Computed values

orthorhombic Sr4SiGe3 (space group No. 25), arsenic dopant on a germanium site (site 3 of 3), 1 of 12 replaced
functional: GGA-PBEsol
density of states N(E) averaged over approximately E_F ± 0.4 eV: 0.455 states/eV per atom

hexagonal Pt6Pd2Cu (space group No. 187), iridium dopant on a platinum site (next to 3 Pd and 9 Pt), 4.17% Ir substitution
functional: GGA-PBEsol
remark: doubtful
density of states N(E) averaged over approximately E_F ± 0.4 eV: 1.347 states/eV per atom

rhombohedral Ti8PbO9 (space group No. 160), distant dopant pair
functional: GFN1-xTB (tight binding)
remark: doubtful: it includes the strain energy of another functional's geometry
pair interaction energy E_int (negative values indicate attraction): 0.134 eV

monoclinic Hg2Zn3Se2STe2 (space group No. 8)
functional: Stillinger-Weber (force field)
G_Hill: 24.75 GPa
Young's modulus (Voigt–Reuss–Hill average): 65.96 GPa
ω_max(Γ) of the simulation cell: 415.8 1/cm
energy of mixing ΔE_mix (reference states: Hg2Zn3Se3Te2 and Hg2Zn3S3Te2, both in space group Cm): 0.648 meV/atom
Poisson's ratio ν_H in the Hill approximation: 0.332
polycrystalline longitudinal sound velocity: 3.871 km/s

orthorhombic YInO3
functional: SevenNet-l3i5 (machine-learned potential)
compression modulus: 145 GPa

monoclinic Sr3Au2In7 (space group No. 12), (100)-oriented surface, 15.0 Å thick
functional: r2SCAN meta-GGA
surface energy γ: 0.61 J/m²

orthorhombic V5Co (space group No. 65), (010)-oriented surface, 12.2 Å thick
functional: r2SCAN meta-GGA
workfunction: 4.85 eV

tetragonal CoPtCu (space group No. 99)
functional: EAM (force field)
elastic stiffness coefficient c44: 84.41 GPa
Poisson's ratio ν_H in the Hill approximation: 0.366
polycrystalline longitudinal sound velocity: 4.168 km/s
S-wave velocity of the polycrystalline material: 1.915 km/s
Debye temperature Θ_D from the average sound velocity: 278.3 K

tetragonal VPtGa (space group No. 107), (100)-oriented surface, 9.7 Å thick
functional: HSE06 hybrid DFT
calculated energy gap: 0.00 eV

trigonal SrAuSi (space group No. 156)
functional: optB88-vdW
density of states N(E) averaged over approximately E_F ± 0.4 eV: 0.560 states/eV per atom

triclinic In3Ga2Al2As7 (space group No. 1)
functional: TASK
calculated maximum gap around the Fermi energy: 1.495 eV
calculated HOMO-LUMO gap: 1.495 eV

zinc-blende GaSb (space group F-43m), B substituting for Ga, 1 in 16
functional: r²SCAN+rVV10
calculated maximum gap around the Fermi energy: 0.537 eV
calculated HOMO-LUMO gap: 0.537 eV
observed: undoped GaSb (zinc blende, F-43m): band gap = 0.72 eV (300 K, optical absorption)

Sr2Bi2O2Te3 (space group C2/m)
functional: HISS+SOC
calculated smallest valence-to-conduction band gap at the same k-point: 0.940 eV
hole effective mass (harmonic mean over directions): 0.282 m_0

orthorhombic ZnSnO3 (space group No. 30), (010)-oriented surface, 15.6 Å thick
functional: HSE06 hybrid DFT
ionization potential: 6.85 eV

tetragonal Ga8Sn (space group No. 139)
functional: SevenNet-0 (machine-learned potential)
average volume per atom: 20.2 Å^3/atom

monoclinic SnPt2STe4Se (space group No. 8)
functional: GGA-PBEsol
density of states N(E) averaged over approximately E_F ± 0.4 eV: 0.338 states/eV per atom
G_Hill: 24.81 GPa
Young's modulus (Voigt–Reuss–Hill average): 63.51 GPa
Poisson's ratio ν_H in the Hill approximation: 0.280
polycrystalline longitudinal sound velocity: 3.083 km/s
S-wave velocity of the polycrystalline material: 1.705 km/s

tetragonal MgTaN2 (space group No. 141), oxygen dopant on a nitrogen site, 1 of 16 replaced
functional: MS-B86bl
density of states N(E) averaged over approximately E_F ± 0.4 eV: 0.175 states/eV per atom

monoclinic NaLa2RuO6 (space group No. 14), strontium dopant on a lanthanum site, 1 of 8 replaced
functional: HISS
remark: not the ground state; doubtful: the cells may be in different spin or electronic states, so their differences needn't come from the stated change
calculated maximum gap around the Fermi energy: 1.146 eV
calculated HOMO-LUMO gap: 0.649 eV

Fr2TaCl6 (space group Fm-3m)
functional: r²SCAN+SOC
density of states N(E) averaged over approximately E_F ± 0.4 eV: 0.692 states/eV per atom

cubic Y3Al (space group No. 221), (111)-oriented surface, 5.4 Å thick
functional: SCAN+rVV10
remark: doubtful
density of states N(E) averaged over approximately E_F ± 0.2 eV: 1.495 states/eV per atom

YZr2Ga, slab model of the (110) surface, ca. 8 Å thick, in the ordered crystal's own setting, outermost Zr sites occupied by Ta
functional: HSE06 hybrid DFT
density of states N(E) averaged over approximately E_F ± 0.2 eV: 0.850 states/eV per atom

orthorhombic Y2Ni4AlSi3 (space group No. 21), bismuth dopant on a silicon site (4-fold site), 1 of 9 replaced
functional: GGA-PBEsol
density of states N(E) averaged over approximately E_F ± 0.4 eV: 0.583 states/eV per atom

MgScAlO4 (space group Imma), neutral Sc vacancy, 28-atom cell, from the pure elements
functional: TM
remark: doubtful: it includes the strain energy of another functional's geometry
E_f: 12.45 eV

tetragonal Ni2GaSi (space group No. 123), cobalt dopant on a nickel site, 1 of 16 replaced
functional: HSE06 hybrid DFT
substitution energy E_sub: 0.63 eV